- Zr2SnBaO6 (Amm2): HSE06 hybrid DFT computed bandgap 4.35 eV
- SnSiS4 (I-4): GGA-PBEsol electron band mass 0.41 m0
- Bi4Se3Te3 (C2): GGA-PBEsol formation energy -0.18 eV per atom
- Sn2ZnMgO6 (Pm), +1.5% uniaxial strain along [010], other dimensions held: vdW-DF electron band mass 0.18 m0
- Rb2WCl6 (Fm-3m): GGA-PBE cell parameter a 10.20 Å, ρ 3.552 g/cm3, avg. NN distance r_NN 2.659 Å, shortest center-to-vertex distance in the Cl coordination polyhedron 2.387 Å, first-shell Cl bond distance (max.) 2.387 Å; vs experimental value: a = 10.02 Å (synchrotron powder X-ray diffraction)
- Al2GaScN4 (Pm), +4.5% biaxial strain in the (010) plane, other dimensions held: r2SCAN meta-GGA static dielectric constant ε_0 11.3
- Zn5S2Se3 (I-4m2): optB86b-vdW average volume per atom 21.7 Å^3/atom
- CrNaK3Cl6 (R-3m), at 2 GPa: LAK magnetization M 0.36 μB/atom
- Ge3Sn (P3m1): GGA-PBEsol (remark: without LO-TO splitting) maximum zone-center phonon frequency (no LO-TO splitting) 254 cm⁻¹
- TiZr4HfN6 (Pm): MACE-MPA-0 (machine-learned potential) bulk modulus B 256 GPa
- alpha-Ti, +0.75% uniaxial strain along [0001]: PET-OMAD-S (machine-learned potential) total energy per atom referenced to zero strain 0.420 meV per atom, applied uniaxial stress (σ > 0 for tension) 1.079 GPa
- YAlO3 (Imma), +1.5% uniaxial strain along [001]: GW (G₀W₀@PBE) computed bandgap 6.23 eV
- Ti7ZrN8 (C2/m): vdW-DF-C09 near-Fermi-level density of states (DOS, window half-width ≈ 0.4 eV) 0.393 states/eV per atom
- ZnMg2O3 (P-6m2), -0.5% biaxial strain in the (0001) plane: PET-OMAD-S (machine-learned potential) total energy per atom referenced to zero strain 0.457 meV per atom, direction-averaged in-plane stress σ_ip (positive for tension) -1.295 GPa
- Zn3MgO4 (Pm), Pm order with 38% unlike pairs: rigid-ion Morse (force field) average volume per atom 11.7 Å^3/atom
- RhO2 (I41/amd): BLYP computed bandgap 0.00 eV